With HSE, we obtain for the (010) face of α-WLa$_{2}$O$_{6}$ (8.8-Å-thick slab) a surface energy of 0.60 J/m2. Calculations on Sc2Te3 in R-3c with HISS yield a mean electron mass of 0.51 m_e. Calculations on ordered Ba$_{0.5}$Sr$_{0.5}$RuO$_{3}$ in #121 with MACE-MPA-0 (machine-learned potential) (remark: without LO-TO splitting) yield a top optical phonon of 567 cm-1. Calculations on GaSiO$_{3}$ in #162 with GGA-PBEsol yield an energy of formation of -2.39 eV/atom. With r2SCAN+D3(BJ)-ATM, we obtain for ZnCd$_{2}$SeTe$_{2}$ in #156 a calculated widest gap near the Fermi level of 0.584 eV and a calculated gap between filled and empty levels of 0.584 eV. Calculations on a (010) film of Sc2NiAs (about 9 Å thick (on the ordered crystal's own axes), with Pd for the outermost Ni) with GGA-PBEsol yield a net moment of 0.08 μB/atom. Calculations on the (11-20) face of ordered In$_{0.4}$Ga$_{0.6}$As$_{0.2}$Sb$_{0.8}$ in #160 (8.8-Å-thick slab) with r²SCAN yield a mean distance to the nearest neighbour of 2.621 Å, a distance between the film's outermost nuclei of 7.718 Å and a shortest distance between two atoms of 2.416 Å. Calculations on a neutral Ga vacancy ($\mathrm{V_{Ga}}$) in GaCd$_{2}$LiS$_{4}$ in #121 (32 atoms per supercell) with GAM yield a calculated widest gap near the Fermi level of 1.632 eV and a calculated gap between filled and empty levels of 0.226 eV. With r2SCAN+D3(BJ), we obtain for Br incorporated on the Te sublattice ($\mathrm{Br_{Te}}$) (site 2 of 5) in ordered PtS$_{0.75}$Te$_{1.25}$ in #156 (1 out of 20) a density of states within about 0.4 eV of the Fermi level of 0.330 states/eV per atom. Calculations on K incorporated on the La sublattice ($\mathrm{K_{La}}$) in lanthanum stannate pyrochlore (1 out of 8) with r2SCAN+D3(BJ) yield a net spin moment of the cell of 1.997 μB and a largest spin moment on one atom of 0.235 μB. Calculations on Ga$_{4}$PdSr in #63 with SOGGA11 yield a density of states within about 0.4 eV of the Fermi level of 0.387 states/eV per atom. With DD-RSH-CAM, we obtain for In substituting for Ga in GaAl3As3Sb in Amm2 (25% In) a calculated widest gap near the Fermi level of 1.084 eV and a calculated gap between filled and empty levels of 1.084 eV. Calculations on Mg4Cd3Hg3S2Se8 in Pm with GGA-PBEsol yield an energy of formation of -0.72 eV/atom. With DFT-LDA, we obtain for SnAg in #87 (remark: doubtful: it includes the strain energy of another functional's geometry) an energy of formation of 0.07 eV/atom. With PBEsol+DMFT, we obtain for MnAgSe$_{2}$ in #164 a largest lasting moment of a d shell in the paramagnet of 4.044 μB and a largest instantaneous moment of a d shell of 4.153 μB. Calculations on a neutral P vacancy ($\mathrm{V_{P}}$) in ZnCaSrPAs in #36 (30-site supercell, all Δμ = 0 relative to the elemental phases) with BEEF-vdW (remark: doubtful: it includes the strain energy of another functional's geometry) yield a defect formation energy of 3.25 eV. Calculations on P incorporated on the Ge sublattice ($\mathrm{P_{Ge}}$) in MgCaGe in #129 (1 out of 8) with HSE (remark: doubtful: a hybrid seldom loses a moment, so this one has probably kept a false state from its start) yield a calculated widest gap near the Fermi level of 0.628 eV, a calculated gap between filled and empty levels of 0.000 eV, a net spin moment of the cell of 0.000 μB and a largest spin moment on one atom of 0.000 μB. Calculations on a neutral As vacancy (site 3 of 7) in In5Ga2As7 in R3m (42-atom cell) with r2SCAN0 (remark: doubtful) yield a calculated widest gap near the Fermi level of 0.231 eV, a calculated gap between filled and empty levels of 0.000 eV, a net spin moment of the cell of 0.500 μB and a largest spin moment on one atom of 0.086 μB. With GGA-PBEsol, we obtain for ordered Ta$_{0.25}$Nb$_{0.75}$NiSi in #6 a bulk modulus of 227 GPa. With rVV10, we obtain for Sr incorporated on the Zr sublattice ($\mathrm{Sr_{Zr}}$) in 1T-zirconium(IV) telluride in #164 (1 out of 9) (remark: doubtful) a density of states within about 0.4 eV of the Fermi level of 0.336 states/eV per atom. Calculations on the (001) face of RhV$_{4}$ in #12 (10.5-Å-thick slab) with GGA-PBEsol yield a density of states within about 0.2 eV of the Fermi level of 1.151 states/eV per atom. Calculations on mercury chromite (HgCr$_{2}$O$_{4}$) in #141 with GGA-PBEsol yield a largest spin moment on one atom of 2.321 μB. Experimentally, HgCr2O4 (Fd-3m) has an ordered moment of 1.74 μB (for Cr, assuming a single magnetic phase, at a low temperature, by neutron diffraction, on a polycrystal). Calculations on Cu incorporated on the Zn sublattice ($\mathrm{Cu_{Zn}}$) (site 1 of 6) in ordered Mg$_{0.25}$Zn$_{0.75}$S$_{0.875}$Se$_{0.125}$ in #8 (1 out of 12) with vdW-DF-C09 (remark: doubtful: it includes the strain energy of another functional's geometry) yield a substitution energy of 1.82 eV. Calculations on the (10-10) face of GaNiRh$_{2}$Sc$_{4}$ in #166 (5.2-Å-thick slab) with r²SCAN yield a mean distance to the nearest neighbour of 2.589 Å, a distance between the film's outermost nuclei of 4.041 Å and a shortest distance between two atoms of 2.490 Å. With r²SCAN, we obtain for the (100) surface of Sr3AsBi in Pmmn (9.6 Å film) an electron affinity of 3.38 eV. Calculations on ZnPd$_{14}$As in #38 with optB88-vdW yield a density of states within about 0.4 eV of the Fermi level of 1.105 states/eV per atom. Calculations on Fe$_{2}$SrP$_{2}$ in #139 with GGA-PBEsol yield a volume of 15.8 Å³/atom. With HSEsol, we obtain for a neutral Ge-on-Nb antisite in Nb2Mn3Ge in R-3m (24-atom cell) (remark: doubtful) a net spin moment of the cell of 31.71 μB. Calculations on ordered Cd$_{0.8}$Hg$_{0.2}$O in #12 with GGA-PBEsol (remark: without LO-TO splitting) yield a top optical phonon of 400 cm-1. With r²SCAN, we obtain for Re incorporated on the Si sublattice ($\mathrm{Re_{Si}}$) in C40 moly disilicide (1 out of 18) a substitution energy of 3.21 eV. With sX-LDA, we obtain for AuRbCsCl in #160 a calculated band gap of 2.52 eV. With r²SCAN, we obtain for Cd2HgSSe2 in I-4m2 a mean electron mass of 0.06 m_e.